GaAl3PSb3 in R3m, No. 160 / HSE06 (remark: doubtful) / theoretical band gap: 0.22 eV
Sn2ZrS2Se4 in P-3m1, No. 164 / LDA / theoretical band gap: 0.45 eV
SnZnSe2 in P6_3mc, No. 186 / PBE0 / theoretical band gap: 1.32 eV
KCaI2Br in P1, No. 1, +3% (001) biaxial strain / evGW0@r2SCAN / theoretical band gap: 6.42 eV
SrH4O2Br2 in C2/m / MS0 / theoretical band gap: 5.52 eV
TiAuGa in F-43m, No. 216 / HSE06 / theoretical band gap: 0.98 eV
Cd4Al2AsPN8 in Pm / HSE06 / theoretical band gap: 2.19 eV
GdHBr2 in P6_3/mmc, No. 194 / HSE06+D3(BJ) / theoretical band gap: 4.16 eV
RuPtGaAl in F-43m, No. 216 / HSE06 / theoretical band gap: 0.00 eV
LuGaO3 in R32, No. 155 / PBEsol / theoretical band gap: 2.95 eV
pyrite-type RuS2 in Pa-3 / LDA / theoretical band gap: 0.44 eV [measured: band gap = 1.38 eV]
Zn2AlNO2 in Cmc2_1, No. 36 / LDA / theoretical band gap: 1.93 eV
TaNbWSi6 in Fmm2, No. 42 / HSE06 / theoretical band gap: 0.00 eV
1T-titanium ditelluride, under +4.5% shear between [1-100] and [0001] / r2SCAN-L / theoretical band gap: 0.00 eV [measured: unstrained TiTe2 (P-3m1): band gap = 0 eV (metallic, no gap)]
KTlI2 in R3m, No. 160, ε_[11-20] = +3%, uniaxial / HSE06 / theoretical band gap: 3.58 eV
InGaV2O8 in C2/m, No. 12 / mBJ / theoretical band gap: 4.08 eV